First-principles data

Q: What does r2SCAN give for cubic Sn4Ru4La3 (space group I-43m)?
A: The cell volume per atom is 23.7 Å3/atom.

Task: estimate the r2SCAN result for rhombohedral Lu2O3 (space group R-3c).
Answer: cell volume per atom 13.6 Å3/atom
Experimentally, Lu2O3 (I213) has a volume of 14.02 Å³/atom (diffraction).

Q: What does PBE give for orthorhombic FeKF4 (space group Cmcm)?
A: The cell volume per atom is 16.0 Å3/atom.
When FeKF4 (Pmn21) is measured, the volume is 15.11 Å³/atom (diffraction).

Task: estimate the r²SCAN+U result for trigonal Mn2Mg7O9 (space group P-31m).
Answer: cell volume per atom 9.7 Å3/atom